DFT results

PBE+D3(BJ) gives GeSi₂N₄ in Pm a calculated max. energy gap near EF of 3.746 eV and a calculated energy gap between occupied and unoccupied states of 3.746 eV.
PBEsol predicts that CoNiGeSi in Pmc2₁ has a unit-cell parameter a of 3.217 Å, a b-axis length of 5.819 Å, a length of lattice vector c of 5.233 Å, a calculated density of 7.401 g/cm^3, a ⟨dNN⟩ of 2.283 Å and a separation of the closest pair of atoms of 2.270 Å.
vdW-DF-C09 gives a sheet of Hf2Se3S3 in Pm (2 layers) (remark: doubtful) an electron affinity χ of 5.51 eV.
r2SCAN gives Ga₂AsSb in P3m1 a unit-cell parameter a of 4.168 Å and a length of lattice vector c of 6.876 Å.
HSE06 predicts that In₃P₂Sb in I4̄m2 has a calculated max. energy gap near EF of 0.777 eV and a calculated energy gap between occupied and unoccupied states of 0.777 eV.
PBEsol+D3(BJ) predicts that a (111)-oriented vacancy-ordered double perovskite cesium tin(IV) iodide surface (20.0 Å film) has an ionisation energy of 5.59 eV. Experimentally, Cs2SnI6 (Fm-3m) has an ionisation energy of 5.94 eV (powder, 300 K, UPS).
PBEsol gives Zn substituting for Ni (site 2 of 2) in Ru3IrNi2Al6 in P4mm (1 in 4) a ΔE_sub of 1.18 eV.
PBE gives a neutral Cu vacancy (V_{Cu}) (site 3 of 4) in InCu₇O₄ in C2/m (24-atom cell, from the pure elements) an E_form of 0.33 eV.
PBEsol gives a (100)-oriented Sc₂Se₂Te surface in I4̄m2 (8.2 Å film) an ionisation energy of 5.44 eV.
LDA predicts that an isolated sheet of AsSbSTe₂ (under +1.6% of biaxial strain in its plane) (remark: doubtful) has an electron affinity χ of 5.18 eV.
r2SCAN gives a neutral Sn vacancy (V_{Sn}) (site 2 of 2) in HfSnO₄ in Cm (36-atom cell) (remark: doubtful) a M_tot per cell of 2 μ_B and a largest single-site spin moment (m_max) of 0.681 μ_B.
PBE+D3 gives a (101̄1)-oriented surface of tin diselenide (SnSe₂) in P6₂22 (10.1 Å film) (remark: doubtful: the cells may differ in a second way, such as a distortion that only some of them made, so their differences needn't come from the stated change) an electron affinity χ of 5.38 eV. As measured, SnSe2 (P-3m1) has an electron affinity of 5.18 eV (n-type).
r2SCAN predicts that Hf3Ge2 in P4/mbm has a density of states N(E) averaged over approximately EF ± 0.4 eV of 0.565 states/eV per atom.
r2SCAN+rVV10 gives Zr₂TiNiSi₄ in Pm a density of states N(E) averaged over approximately EF ± 0.4 eV of 0.476 states/eV per atom.
HSE06@PBE gives a (112̄0)-oriented surface of lanthanum yttrium oxide (LaYO₃) in P3m1 (3.8 Å film) an electron affinity χ of 1.29 eV.
EAM (force field) gives WMo₂ in Fmmm an atomic volume of 15.8 Å^3/atom.
HSE06 gives In substituting for Si (site 2 of 2) in YSi2NbO8 in I-4 (1 in 4) a calculated max. energy gap near EF of 3.075 eV, a calculated energy gap between occupied and unoccupied states of 0.000 eV, a M_tot per cell of 1 μ_B and a largest single-site spin moment (m_max) of 0.237 μ_B.
RPBE predicts that a (110)-oriented PtPdCo₂ surface in Pmmm (8.7 Å film) has a vacuum work function of 4.86 eV.
PBE0 gives AlInN₂ in Cm a calculated energy gap of 2.90 eV. Measurements on Al0.5In0.5N (alloy, wurtzite, P63mc) find an optical gap of 2.56 eV (film, sputtered on sapphire, degenerate n-type 10^20-10^21 cm-3, Burstein-Moss shifted).
LAK gives TaNbC in P31m (remark: doubtful: it includes the strain energy of another functional's geometry) a formation enthalpy of -0.62 eV atom⁻¹.
PET-MAD-S 1.6 (machine-learned potential) predicts that CsRb₃Au₄ in Im3̄m has a VRH shear modulus G of 8.17 GPa, a Hill-averaged Young's modulus of 20.40 GPa, a highest Γ-point phonon frequency of the simulation cell of 85.10 cm⁻¹, a ΔH_mix relative to CsAu (Pm3̄m) and RbAu (Pm3̄m) of 5.215 meV per atom, a νH of 0.248 and a polycrystalline longitudinal sound velocity of 1.871 km/s.
revPBE predicts that a (001)-oriented rock-salt magnesium selenide surface in Fm3̄m (8.2 Å film) has a γ_surf of 0.27 J/m2.
r2SCAN+D3(BJ) gives Sc₂InAl₂N₅ in Cm an electron band mass of 0.57 m_e.
MACE-MPA-0+D3(BJ) (machine-learned potential) predicts that HfSnS2Se2 in Pm has a bulk modulus B of 33 GPa.